Calculated properties

* MgZnHgTe3 in Imm2, -2% biaxial strain in the (001) plane: SevenNet-l3i5+D3(BJ) (machine-learned potential) volume 31.7 A^3/atom
* BaCaTi2O6 in #123, at p = 12 GPa: MACE-MPA-0 (machine-learned potential) volume 11.7 A^3/atom
* hexagonal WO3 in P6/mmm: DFT-r2SCAN volume 15.1 A^3/atom [experiment: volume = 14.99 Å³/atom (diffraction)]
* InGa2AlO6 in #146: DFT-PBEsol volume 10.2 A^3/atom
* anatase TiO2: GFN1-xTB (tight binding) volume 10.2 A^3/atom [experiment: volume = 11.36 Å³/atom (diffraction)]
* cubic BaCl2 in #225, +0.75% strain applied along the [001] axis: PET-MAD-S 1.6 (machine-learned potential) volume 33.1 A^3/atom [experiment: unstrained BaCl2 (Fm-3m): volume = 32.95 Å³/atom (diffraction)]
* LiPtF6 in #148, +1% strain applied along the [0001] axis: DFT-PBE volume 13.3 A^3/atom
* Ge2ZnO3 in #12: DFT-r2SCAN volume 13.6 A^3/atom
* BaSrTiSnO6 in #82: DFT-PBEsol volume 12.9 A^3/atom
* HfTi2NbSi4 in #47, -2.4% (001) biaxial strain: DFT-r2SCAN volume 15.2 A^3/atom
* NbTiO4 in #65: DFT-PBEsol volume 11.0 A^3/atom
* ordered Cd0.5Zn0.5Te in #156: DFT-PBEsol volume 31.8 A^3/atom
* Pb3Zn2SeTe4 in #12, -0.8% strain applied along the [100] axis: DFT-PBEsol volume 29.8 A^3/atom
* W in Im-3m: MACE-MPA-0 (machine-learned potential) volume 16.0 A^3/atom [experiment: volume = 15.85 Å³/atom (diffraction)]
* Eu2Mo3Re in #194: PBE+U volume 20.3 A^3/atom
* Ba2Ti2Se3Te3 in #187, at p = 2 GPa: DFT-PBEsol volume 26.7 A^3/atom